Computed values

LaThGe₂ [Cmcm, no. 63] by DFT-r2SCAN => net spin moment 0.0 μB per atom
HfTiCu [P6₃/mmc, no. 194] by DFT-r2SCAN => incompressibility 123 GPa
Ti2Pd2In [P4/mbm] by DFT-PBEsol => net spin moment 0.0 μB per atom
TiNb₄Se₁₀ [Pm, no. 6] by r²SCAN+rVV10 => calculated E_gap 0.1 eV
(111)-oriented RhCuZn₂Sb₂ surface [I4̄2d, no. 122] by r²SCAN+rVV10 => surface energy σ 1.1 J m-2
Y6(NH2)2As5 [C2/m] by r²SCAN+D4 => volume per atom 19 Å³ per atom
PdAl₄F₁₅ [P1̄, no. 2] by DFT-r2SCAN => incompressibility 50 GPa
SrNb₂O₆ [Amm2, no. 38] by DFT-HSE06 => calculated minimum direct band gap 3.96 eV; vs experiment: SrNb2O6 (P21/c): band gap 4.18 eV (powder, UV-vis diffuse reflectance absorption edge)
GaVO₄ [P4₂/mmc, no. 131] by DFT-r2SCAN => ρ 4.55 g/cm³, energy of cohesion 5.43 eV atom⁻¹
(001)-oriented Ba₂TiS₄ surface [Pnma, no. 62], slab: large by the study of adsorption in HSE06 (starting from r²SCAN's structures) => H adsorption energy (HSE06) 0.80 eV
(0001)-oriented Ta₃₆InSi₁₇C₁₈ surface [P6̄m2, no. 187] by DFT-r2SCAN => surface energy σ 2.6 J m-2
K₃DySc₂O₆ [I4̄2d, no. 122] by DFT-HSE06 => ρ 3.42 g/cm³, formation energy with respect to competing phases 100 meV per atom
LiSr₂IrO₆ [I4/m, no. 87] by DFT-HSE06 => calculated E_gap 0.5 eV
Ti₃Au₂C₂ [P6₃mc, no. 186] by DFT-r2SCAN => shear modulus of elasticity 71 GPa, Young's modulus 187 GPa
GeW2O8 [P212121] by DFT-HSE06 => calculated minimum direct band gap 3.94 eV, ρ 5.89 g/cm³, formation energy with respect to competing phases 48 meV per atom
Sb₄Te [R3̄m, no. 166] by r²SCAN+D4 => ρ 6.66 g/cm³, formation energy with respect to competing phases 51 meV per atom, DOS(EF) 0.32 per eV per atom
PtTh₂N₂ [P3̄m1, no. 164] by DFT-r2SCAN => incompressibility 128 GPa
Sr₂CO₄ [Pnma, no. 62] by DFT-r2SCAN => E_f -2.6 eV atom⁻¹
TiV4MoO9 [P-1] by DFT-HSE06 => volume per atom 10 Å³ per atom
LiPt4CuZnAl [P4/mmm], (112) surface by DFT-r2SCAN (remark: on (112), O next to Al, H to Pt) => r²SCAN barrier height ΔE‡ for dissociating adsorbed H₂O 0.45 eV, H₂O dissociation TS energy (r2SCAN) -0.19 eV
Pt₃In₃Sn₄ [Im3̄m, no. 229] by DFT-r2SCAN => volume per atom 22 Å³ per atom
Mg₂In₄Te₅ [P6̄m2, no. 187] by r²SCAN+rVV10 => E_f -0.5 eV atom⁻¹
Li₂H₄TeO₆ [P1, no. 1] by r²SCAN+rVV10 => volume per atom 8 Å³ per atom
Rb₂Cu₂HfTe₄ [P4₂/mcm, no. 132] by DFT-r2SCAN => volume per atom 32 Å³ per atom